First-principles data

hexagonal Fe$_2$W in P6$_3$/mmc; r2SCAN; ΔE$_f$ 0.13 eV/atom
orthorhombic VMnSbO$_6$ in Pbcn, temperature: 300, mass of: Sb, mass: 53.0; Boltzmann equation in r2SCAN+U, with Sb's mass set to 53 (remark: without scattering by spins); lattice thermal conductivity along the b axis at room temperature (BTE, r2SCAN+U) with the atomic mass of one element modified 4.51 W m-1 K-1; κ$_{ph}$ ∥ c (300 K, phonon BTE, r2SCAN+U, mass of one atomic species changed) 10.34 W m-1 K-1
beta-zinc diphosphide in P2$_1$/c; HSE06; computed minimum direct energy gap 1.44 eV; vs lab value: band gap = 1.6 eV (beta, monoclinic, exciton optical spectroscopy)
spinel ZnIn2O4 in Fd-3m, gap: HSE06, wavelength: 532, thickness: 500; r2SCAN with independent particles and HSE06's gap, at 532 nm; refractive index n at 532 nm (below the direct band gap) 2.04; refractive-index anisotropy Δn at 532 nm (when below the direct energy gap) 0.000
tetragonal Nb$_4$TaBa$_2$O$_9$ in P4/mmm; r2SCAN; ΔE$_f$ -2.84 eV/atom
monoclinic V$_6$Mg$_2$Cu$_8$BaO$_{26}$ in Pm; r2SCAN+U; mean atomic volume 12.3 Å3/atom
tetragonal Ga$_4$GeSb$_2$S in I$\bar{4}$2m; derived from AMSET without the carriers' screening of phonons (r2SCAN's bands fitted to HSE06's, with spin-orbit coupling), and from the phonons' Boltzmann equation (r2SCAN+rVV10); peak p-type ZT at 600 K with the lattice thermal conductivity scaled from 300 K 0.373
columbite-type magnesium niobate; r2SCAN; κ$_L$ along a at room temperature (BTE, r2SCAN) 5.24 W m-1 K-1; lattice thermal cond. κ$_{latt}$ ∥ b (T = 300 K, r2SCAN, Boltzmann eq.) 4.95 W m-1 K-1; lattice thermal conductivity along [001] at room temperature obtained by solving the BTE with r2SCAN force constants 8.18 W m-1 K-1; Λ$_{50}$ at room temperature (phonon BTE, r2SCAN) 36.5 nm; isotropic average of the lattice thermal conductivity tensor at room temperature without isotopic disorder (phonon Boltzmann equation, r2SCAN meta-GGA) 6.17 W m-1 K-1; relative weight of four-phonon processes in the scattering of heat-conducting phonons at room temperature (r2SCAN Boltzmann transport) 3.0 %